DFT results

| Compound | Symmetry | experimental value | Method | C33 [GPa] | C44 [GPa] | C66 [GPa] |
|---|---|---|---|---|---|---|
| GdVO4 | I41/amd | - | B3LYP | 300 | 46.2 | 16.6 |
| hexagonal Ti5Si3 | - | C33 = 268 GPa (hexagonal Ti5Si3, 298 K), C44 = 93 GPa (hexagonal Ti5Si3, 298 K), C66 = 89.3 GPa (single crystal, rectangular parallelepiped resonance) | revPBE | 259 | 90.3 | 82.9 |
| La2Zr2O7 | Fd-3m | - | vdW-DF-cx | 275 | 91.0 | 91.0 |
| Pb4FeSb6S14 | P21/c | - | r²SCANh | 47.5 | 19.7 | 10.5 |
| nickel silicide Ni2Si | Pnma, no. 62 | - | vdW-DF-cx | 348 | 57.6 | 68.9 |
| TmPO4 | I4_1/amd, no. 141 | C44 = 67 GPa (zircon, earlier measurement), C66 = 16 GPa (zircon, earlier measurement) | MS2 | 393 | 82.4 | 23.0 |
| cobalt bromide CoBr2 | P-3m1, no. 164 | - | MS2 | 6.6 | 1.7 | 21.1 |
| theta-CuAl2 | I4/mcm | - | r²SCAN | 206 | 28.8 | 47.4 |